Simulation summary

## TiNbO4 (space group Imm2)
SevenNet-l3i5 (machine-learned potential) results
frequency of the lowest Γ-point optical mode (negative values denote imaginary frequencies): 89.29 cm^-1

## CoNiSi2 (space group Pmm2), -1.5% uniaxial strain along [001]
DFT-PBEsol results
maximum distance from Co to its first-shell neighbors: 2.879 Å
mean ε_trans: 0.456 %

## BaPbO3 (space group Imma), -1.5% uniaxial strain along [100], other dimensions held
DFT-r2SCAN results
remark: doubtful: the gap is so narrow that the bands may be inverted
electron band mass: 0.50 m0

## aluminum arsenide
DFT-PBE results
volume per atom: 23.6 Å3/atom
observed: volume = 22.67 Å³/atom (diffraction)

## barium calcium tungstate (space group I4/m)
DFT-PBEsol results
volume per atom: 14.6 Å3/atom
observed: volume = 14.76 Å³/atom (diffraction)

## Sr2HfZrN4 (space group C2/m)
HSE06@PBE results
calculated energy gap: 1.26 eV

## ordered Sn0.4Ge0.3Si0.3 (space group Imm2), +0.75% uniaxial strain along [001]
DFT-PBE results
remark: doubtful
average DOS within approximately ±0.2 eV of the Fermi level: 0.082 states/eV per atom

## HfZr2VN4 (space group Pmm2), on the lattice of HfZr2TiN4
rSCAN results
average DOS within approximately ±0.2 eV of the Fermi level: 0.332 states/eV per atom
near-EF spin polarization: 13.90 %
largest on-site spin moment: 2.015 μB